Calculated properties

Task: estimate the PET-OMat-S (machine-learned potential) result for HfCuAl<sub>5</sub> intermetallic (space group P4/mmm, #123).
Answer: lowest optical phonon at the zone centre (negative if imaginary) 120.3 cm⁻¹

Q: What does GGA-PBEsol give for VAg<sub>3</sub> intermetallic (space group Pm-3m, #221) (constrained to the VPd<sub>3</sub> lattice)?
A: The lowest optical phonon at the zone centre (negative if imaginary) is 158.2 cm⁻¹.

Q: What does PET-OMat-S (machine-learned potential) give for calcium cadmium phosphide (Ca<sub>2</sub>CdP<sub>2</sub>) (space group P3m1, #156)?
A: The lowest optical phonon at the zone centre (negative if imaginary) is 108.5 cm⁻¹, the mean lattice thermal conductivity at 300 K is 1.741 W/(m K), the lattice thermal conductivity across the c axis at 300 K is 1.784 W/(m K), the lattice thermal conductivity along the c axis at 300 K is 1.654 W/(m K) and the mean lattice thermal conductivity at 300 K with a single isotope of each element is 1.752 W/(m K).

Q: What does GGA-PBEsol give for TiMnRhGe (space group F-43m) (on the lattice of TiMnRhSn) (remark: doubtful)?
A: The lowest optical phonon at the zone centre (negative if imaginary) is 163.8 cm⁻¹.

Q: What does r²SCAN give for TiCo<sub>3</sub>Zn<sub>2</sub> intermetallic (space group P4/mmm, #123)?
A: The lowest optical phonon at the zone centre (negative if imaginary) is 139.2 cm⁻¹.

Q: What does GGA-PBEsol give for MgPb<sub>2</sub>S<sub>2</sub>Se (space group Immm, #71)?
A: The lowest optical phonon at the zone centre (negative if imaginary) is 55.31 cm⁻¹.

Task: estimate the r²SCAN result for LaY<sub>2</sub>NC<sub>2</sub> (space group P-3m1, #164).
Answer: lowest optical phonon at the zone centre (negative if imaginary) 102.3 cm⁻¹

Task: estimate the r2SCAN+rVV10 result for Co<sub>4</sub>S<sub>3</sub>OCl<sub>4</sub> (space group P3m1, #156).
Answer: lowest optical phonon at the zone centre (negative if imaginary) 167.8 cm⁻¹

Q: What does PET-MAD-S 1.6 (machine-learned potential) give for AuCu<sub>2</sub>In intermetallic (space group P4/mmm, #123)?
A: The lowest optical phonon at the zone centre (negative if imaginary) is 74.78 cm⁻¹.

Q: What does LDA give for As<sub>2</sub>Te<sub>5</sub> (space group C2/m, #12)?
A: The lowest optical phonon at the zone centre (negative if imaginary) is 42.64 cm⁻¹.

Q: What does r²SCAN give for HfMnAu4 (space group C2/m)?
A: The lowest optical phonon at the zone centre (negative if imaginary) is 65.47 cm⁻¹.

Q: What does r²SCAN give for AgGaSeTe (space group I2<sub>1</sub>2<sub>1</sub>2<sub>1</sub>, #24)?
A: The lowest optical phonon at the zone centre (negative if imaginary) is 22.63 cm⁻¹, the mean lattice thermal conductivity at 300 K is 0.880 W/(m K) and the mean lattice thermal conductivity at 300 K with a single isotope of each element is 0.885 W/(m K).

Task: estimate the rev-vdW-DF2 result for strontium gold tin silicide (SrAuSn<sub>2</sub>Si) (space group I4mm, #107).
Answer: lowest optical phonon at the zone centre (negative if imaginary) 54.80 cm⁻¹

Q: What does GGA-PBEsol give for scandium niobium selenide (ScNbSe<sub>4</sub>) (space group C2/m, #12)?
A: The lowest optical phonon at the zone centre (negative if imaginary) is -61.44 cm⁻¹.

Q: What does AM05 give for MgZnSi (space group F-43m)?
A: The lowest optical phonon at the zone centre (negative if imaginary) is 246.5 cm⁻¹.

Task: estimate the PBEsol+D3 result for LiAuH2 (space group R-3m) (-1% uniaxial strain along [11-20]).
Answer: lowest optical phonon at the zone centre (negative if imaginary) 268.3 cm⁻¹

Task: estimate the GGA-PBEsol result for zinc tin phosphide (ZnSnP<sub>2</sub>) (space group P-4m2, #115) (-0.8% equibiaxial strain in (001)).
Answer: lowest optical phonon at the zone centre (negative if imaginary) 78.17 cm⁻¹, mean lattice thermal conductivity at 300 K 48.16 W/(m K), lattice thermal conductivity across the c axis at 300 K 49.43 W/(m K), lattice thermal conductivity along the c axis at 300 K 45.60 W/(m K) and mean lattice thermal conductivity at 300 K with a single isotope of each element 57.59 W/(m K)
Measurements on unstrained ZnSnP2 (I-42d) find a thermal conductivity of 4.2 W/(m K) (polycrystal, 300 K, flash thermal diffusivity).

Q: What does PET-OMat-S (machine-learned potential) give for Zn<sub>6</sub>S<sub>5</sub>Te (space group Cm, #8) (uniaxially strained by +2% along [010])?
A: The lowest optical phonon at the zone centre (negative if imaginary) is 45.47 cm⁻¹.

Q: What does PET-OMAD-S+D3(BJ) (machine-learned potential) give for yttrium scandium aluminum nitride (Y<sub>2</sub>Sc<sub>2</sub>AlN<sub>5</sub>) (space group R3m, #160) (uniaxially strained by +1% along [1-100])?
A: The lowest optical phonon at the zone centre (negative if imaginary) is 107.1 cm⁻¹.

Task: estimate the GGA-PBEsol result for HfZr<sub>2</sub>Co<sub>3</sub>Zn<sub>3</sub>In<sub>3</sub> (space group Imm2, #44).
Answer: lowest optical phonon at the zone centre (negative if imaginary) 47.24 cm⁻¹

Q: What does PET-OMat-S (machine-learned potential) give for L12 Mn<sub>3</sub>Ge (+2% equibiaxial strain in (001))?
A: The lowest optical phonon at the zone centre (negative if imaginary) is 184.9 cm⁻¹.

Task: estimate the GGA-PBEsol result for CsK<sub>2</sub>RbAu<sub>2</sub>P<sub>2</sub> (space group Pm, #6).
Answer: lowest optical phonon at the zone centre (negative if imaginary) 40.99 cm⁻¹

Task: estimate the GGA-PBEsol result for yttrium indium aluminum nitride (YIn<sub>2</sub>AlN<sub>4</sub>) (space group Pm, #6).
Answer: lowest optical phonon at the zone centre (negative if imaginary) 86.61 cm⁻¹

Task: estimate the r²SCAN result for Mg4Pt3AuGa2 (space group C2) (+3% biaxial strain in the (001) plane, other dimensions held).
Answer: lowest optical phonon at the zone centre (negative if imaginary) 53.85 cm⁻¹

Q: What does rVV10 give for mercury cadmium telluride (HgCdTe<sub>2</sub>) (space group P3m1, #156) (constrained to the PbCdTe<sub>2</sub> lattice)?
A: The lowest optical phonon at the zone centre (negative if imaginary) is -27.05 cm⁻¹.

Q: What does HSE06 give for magnesium molybdenum oxide (MgMoO<sub>4</sub>) (space group I4<sub>1</sub>/a, #88)?
A: The lowest optical phonon at the zone centre (negative if imaginary) is 48.67 cm⁻¹.

Q: What does HSE06 give for TaRuCo intermetallic (space group P6<sub>3</sub>/mmc, #194) (uniaxially strained by +1.5% along [0001])?
A: The lowest optical phonon at the zone centre (negative if imaginary) is 98.52 cm⁻¹.

Task: estimate the PET-OMAD-S+D3(BJ) (machine-learned potential) result for chalcopyrite ZnGeSb2 (space group I-42d).
Answer: lowest optical phonon at the zone centre (negative if imaginary) 46.12 cm⁻¹

Task: estimate the SevenNet-l3i5 (machine-learned potential) result for InTe (space group Fm-3m) (+3% shear strain between [001] and [110]).
Answer: lowest optical phonon at the zone centre (negative if imaginary) 85.88 cm⁻¹

Task: estimate the GGA-PBEsol result for TiNbMo<sub>4</sub> intermetallic (space group F-43m, #216).
Answer: lowest optical phonon at the zone centre (negative if imaginary) 147.7 cm⁻¹

Task: estimate the r²SCAN result for Hf<sub>2</sub>PdAl<sub>3</sub> intermetallic (space group R-3m, #166).
Answer: lowest optical phonon at the zone centre (negative if imaginary) 113.5 cm⁻¹

Task: estimate the AM05 result for K2PbHfTe4 (space group P2/m, No. 10).
Answer: lowest optical phonon at the zone centre (negative if imaginary) 33.29 cm⁻¹